{"compound": "MoTi₃N₄", "space_group": "Pmmm", "method": "r²SCAN+SOC", "DOS near E_F (about ±0.2 eV) [states/eV per atom]": 0.494}
{"compound": "MnSbO₂I", "space_group": "P2₁/m", "method": "HSE06", "remark": "not the ground state", "enthalpy of formation [eV atom⁻¹]": -1.33}
{"compound": "Zr₈AgAuIn₂", "space_group": "C2/m", "method": "PBEsol", "DOS near E_F (about ±0.4 eV) [states/eV per atom]": 0.901}
{"compound": "LiLa2NbO6", "space_group": "P21/c", "system": "-1% biaxial strain in the (001) plane", "method": "HSE06", "computed band-gap energy [eV]": 5.14}
{"compound": "YSc₃In₂N₆", "space_group": "P3m1", "method": "PBEsol", "direction-averaged hole mass m_h (harmonic mean) [m_0]": 0.408, "VRH shear modulus G [GPa]": 123.9, "isotropic Young's modulus in the Voigt–Reuss–Hill (VRH) scheme [GPa]": 306.2, "elastic tensor component C11 [GPa]": 374.3, "elastic tensor component C12 [GPa]": 109.2}
{"compound": "Ta₂V₂WMn", "space_group": "P4mm", "method": "r2SCAN", "remark": "without LO-TO splitting", "top zone-centre optical mode [1/cm]": 317}
{"compound": "Sr₂Au₂ZnSi₅", "space_group": "Amm2", "system": "[100] axis strained uniaxially by -0.5%", "method": "PBEsol", "cell volume per atom [A^3/atom]": 19.2}
{"compound": "cubic SrHfO₃", "space_group": "Pm3̄m", "system": "pressurized to 10 GPa", "method": "BLYP", "remark": "without LO-TO splitting", "top zone-centre optical mode [1/cm]": 626}
{"compound": "PtPdNi2Si2", "space_group": "P4mm", "method": "LAK", "cell volume per atom [A^3/atom]": 13.1}
{"compound": "AgCu", "space_group": "P6₃/mmc", "method": "PBEsol", "remark": "doubtful: the cell is unstable against strain in DFT", "elastic tensor component C11 [GPa]": 94.50, "elastic tensor component C12 [GPa]": 134.4, "elastic tensor component C13 [GPa]": 81.08, "elastic tensor component C33 [GPa]": 157.6, "elastic tensor component C44 [GPa]": 38.70}
{"compound": "BeO", "space_group": "Pm3̄n", "method": "HSE06", "computed band-gap energy [eV]": 7.01, "measured": "BeO (wurtzite, P63mc): band gap 10.6 eV"}
{"compound": "hcp Li", "space_group": "P63/mmc", "method": "r2SCAN", "DOS near E_F (about ±0.2 eV) [states/eV per atom]": 0.456, "mean carrier speed at the Fermi energy [10⁵ m/s]": 8.251}
{"compound": "Li2CdSnBr6", "space_group": "R3", "system": "-1.5% biaxial strain in the (10-10) plane", "method": "HSE06", "cell volume per atom [A^3/atom]": 27.5}
{"compound": "ScLa₂Y", "space_group": "P4/mmm", "method": "HSE06", "remark": "doubtful: the cell is unstable against strain in DFT", "elastic tensor component C44 [GPa]": 41.44, "polycrystalline Poisson's ratio ν (Hill average)": 0.224, "v_L (polycrystal) [km s⁻¹]": 3.692, "transverse acoustic velocity v_T in polycrystalline form [km s⁻¹]": 2.203, "elastic Debye temperature θ_D [K]": 223.8}
{"compound": "CoAlSi", "space_group": "P2₁/m", "method": "r2SCAN", "lowest zone-center optical phonon frequency (negative if imaginary) [1/cm]": 193.6}
{"compound": "Ru₂NiAl₃", "space_group": "P3̄m1", "method": "optB88-vdW", "remark": "without LO-TO splitting", "top zone-centre optical mode [1/cm]": 339}
{"compound": "Pd2NiIn4", "space_group": "R-3m", "system": "on the lattice of Pd2NiSn4", "method": "r2SCAN", "nearest-neighbor distance averaged over all atoms [Å]": 2.638, "average In-site bond length (first coordination sphere) [Å]": 2.814}
{"compound": "CoPt₅", "space_group": "P4/mmm", "method": "r²SCAN+rVV10", "DOS near E_F (about ±0.2 eV) [states/eV per atom]": 1.132, "DOS spin polarization near E_F [%]": -24.04, "highest spin magnetic moment among all atomic sites [μ_B]": 2.240}
{"compound": "BeCu₂Cl₄", "space_group": "I4̄2m", "system": "pressurized to 8 GPa", "method": "PET-OMat-S (machine-learned potential)", "cell volume per atom [A^3/atom]": 17.2}
{"compound": "CaFeOTe", "space_group": "P21/m", "method": "PBEsol", "transverse acoustic velocity v_T in polycrystalline form [km s⁻¹]": 2.387, "elastic Debye temperature θ_D [K]": 295.0}
{"compound": "Eu₂Ag₆AlGa₃", "space_group": "P6̄m2", "method": "PET-OMat-S (machine-learned potential)", "cell volume per atom [A^3/atom]": 20.9}
{"compound": "C40 VSi₂", "system": "[112̄0] axis strained uniaxially by -2.4%", "method": "r2SCAN", "remark": "without LO-TO splitting", "top zone-centre optical mode [1/cm]": 432}
{"compound": "TaAgGa", "space_group": "P4/nmm", "method": "PET-MAD-S 1.6 (machine-learned potential)", "VRH shear modulus G [GPa]": 32.97, "isotropic Young's modulus in the Voigt–Reuss–Hill (VRH) scheme [GPa]": 90.68, "elastic tensor component C11 [GPa]": 149.8, "elastic tensor component C12 [GPa]": 120.3, "elastic tensor component C13 [GPa]": 94.96, "elastic tensor component C33 [GPa]": 168.9}
{"compound": "LaGeN2F", "space_group": "Cmcm", "method": "vdW-DF-C09", "direction-averaged hole mass m_h (harmonic mean) [m_0]": 0.908}